Benchmark for Ni(N2H5)2(SO4)2 (P-1)

Volume
- calculated, r2SCAN+U+rVV10: 8.28 Å³/atom
- calculated, r2SCAN+rVV10: 8.26 Å³/atom
- lab: 8.51 Å³/atom (293 K, diffraction)